First-principles data

In experiments on unstrained BaTiO3 (P4mm), the volume is 12.81 Å³/atom (298 K, diffraction). We ran PET-OMAD-S (machine-learned potential) on tetragonal perovskite barium titanate (+1.6% biaxial strain in the (100) plane) and found that its atomic volume is 13.0 Å3/atom.
When Na2ZrMoO6 in R3 is calculated with DFT-PBEsol, the formation energy per atom is -2.45 eV per atom.
We ran revTPSS on RuNi in No. 166 (remark: doubtful: it includes the strain energy of another functional's geometry) and found that its total-energy difference E − E_P3m1 is 8.29 meV atom⁻¹.
When Cs₂SnGeI₆ in No. 123 is calculated with PET-MAD-S 1.6 (machine-learned potential), the atomic volume is 45.1 Å3/atom.
When gallium phosphide (GaP) in No. 166 (+0.75% biaxial strain in the (0001) plane) is calculated with DFT-PBE, the strain energy is 1.362 meV atom⁻¹ and the ⟨σ_∥⟩ (tension positive) is 1.278 GPa.
When NiAg₃ in No. 139 is calculated with DFT (LDA), the atomic volume is 14.5 Å3/atom.
We ran DFT-PBEsol on Nb₄VN₅ in No. 139 and found that its formation energy per atom is -1.15 eV per atom.
We ran MACE-MPA-0+D3(BJ) (machine-learned potential) on Na4CuPdF8 in P-1 (-1.2% biaxial strain in the (001) plane) and found that its strain energy is 0.884 meV atom⁻¹ and its ⟨σ_∥⟩ (tension positive) is -0.919 GPa.
We ran DFT-PBE on BiMn₂SbO₆ in No. 146 and found that its lattice constant a is 5.598 Å, its unit-cell edge length c is 14.10 Å, its theoretical density is 6.987 g/cm^3 and its mean nearest-neighbor separation is 2.034 Å.
We ran DFT-PBE on silica (SiO₂) in No. 154 (at 9 GPa) and found that its ΔH relative to the rutile-type structure is 44.55 meV atom⁻¹.
When GeSi₄C₅ in No. 160 is calculated with DFT-PBE, the atomic volume is 10.8 Å3/atom.
When B2 MgSc in No. 221 (+2% uniaxial strain along [110]) is calculated with DFT-PBEsol (remark: without LO-TO splitting), the highest Γ-point phonon frequency is 268 cm-1.
We ran DFT-PBE on Ta₃WC₄ in No. 12 and found that its density of states within about 0.2 eV of the Fermi energy is 0.327 states/eV per atom.
We ran DFT-PBE on InGa₄As₅ in No. 44 (+1% biaxial strain in the (001) plane) and found that its atomic volume is 25.1 Å3/atom.
We ran DFT-PBE on an atomically thin sheet of ZrPtS₂Se₂ (+0.75% uniaxial strain in its plane, at right angles to a shortest lattice vector) (remark: doubtful) and found that its m_e* is 0.49 m_e.
When BiP₆ in No. 12 (+1% uniaxial strain along [001]) is calculated with DFT-PBEsol, the lattice constant a is 10.72 Å, the cell length b is 3.472 Å, the unit-cell edge length c is 8.561 Å, the theoretical density is 5.061 g/cm^3, the mean nearest-neighbor separation is 2.357 Å and the shortest center-to-vertex distance in the P coordination polyhedron is 2.236 Å.